Calculated properties

compound & case & functional & calculated widest DOS gap near the Fermi level EF [eV] & calculated gap between the highest occupied and lowest unoccupied levels [eV] & net spin magnetic moment per cell [μB] & maximum site-projected spin moment [μB] & experimental value \\
\hline
columbite TiO2 & niobium atom occupying a titanium lattice site, 12.5% Nb substitution & HSE03 & 3.572 & 0.000 & 0.997 & 0.255 & TiO2 (Pbcn): band gap = 3.18 eV (powder, nanostructure, valence-loss EELS and UV-VIS diffuse reflectance) \\